First-principles data

Ba2GaSbO6 [P4/mmm] | GGA-PBEsol | formation energy from the elements: -2.24 eV per atom
ZrAl₂MgO₆ [P4/mmm] | SCAN | formation energy from the elements: -3.04 eV per atom
3C-SiC | vdW-DF-cx | formation energy from the elements: -0.25 eV per atom [measured: formation enthalpy -65.3 kJ/mol (β, cubic, 298 K)]
CdAg₆Li [P4/mmm] | GGA-PBEsol | formation energy from the elements: -0.09 eV per atom
Pb₆C₅Ge [P3m1] | r2SCAN+rVV10 | formation energy from the elements: 1.26 eV per atom
Nb₃GeO₈ [P4/mmm] | r²SCAN | formation energy from the elements: -2.31 eV per atom
MgCd6O7 [C2/m] | DFT-LDA | formation energy from the elements: -1.57 eV per atom
Al₃PSb₂ [P3m1] | GGA-PBEsol | formation energy from the elements: -0.20 eV per atom
Pb2HfTiO6 [Imm2] | r²SCAN | formation energy from the elements: -2.71 eV per atom
ordered Sn₀.₂₅Ge₀.₇₅Te [Cmmm] | GGA-PBE | formation energy from the elements: -0.12 eV per atom
ZnNiPdCu [F-43m] | GGA-PBE | formation energy from the elements: -0.22 eV per atom
AgW [Pmma] | r²SCAN | formation energy from the elements: 0.73 eV per atom
Zn2SSe [P-4m2] | GGA-PBEsol | formation energy from the elements: -0.74 eV per atom
zircon-type LaPO₄ | GGA-PBE (remark: doubtful: it includes the strain energy of another functional's geometry) | formation energy from the elements: -2.90 eV per atom [measured: LaPO4 (P21/c): formation enthalpy -1994 kJ/mol, or -3.445 eV/atom (powder, 298 K, oxide melt solution calorimetry)]
WO₂ [R3m] | rVV10 | formation energy from the elements: -2.02 eV per atom [measured: WO2 (P21/c): formation enthalpy -570 kJ/mol (298 K)]
ordered SnCd₀.₅Zn₀.₅O₂ [P4/mmm] | PBE+D3(BJ) | formation energy from the elements: -0.95 eV per atom
Zn3GeO4 [R3m] | DFT-LDA (remark: doubtful: it includes the strain energy of another functional's geometry) | formation energy from the elements: -1.51 eV per atom
MnFeCo3Ni3 [P4mm] | DFT-LDA (remark: doubtful: it includes the strain energy of another functional's geometry) | formation energy from the elements: 0.08 eV per atom
BiAlScLaO₆ [Pm] | GGA-PBEsol | formation energy from the elements: -2.73 eV per atom
GaAl6P7 [Cm] | GGA-PBEsol | formation energy from the elements: -0.55 eV per atom
Au5CuSn6 [P-3m1] | SevenNet-0 (machine-learned potential) | formation energy from the elements: -0.17 eV per atom
InBN2 [Cmm2] | optB88-vdW | formation energy from the elements: 0.05 eV per atom
monoclinic Co₂Li₃SbO₆ | GGA-PBE | formation energy from the elements: -1.42 eV per atom
C36 Co₂Ti [P6₃/mmc] | GGA-PBEsol | formation energy from the elements: -0.35 eV per atom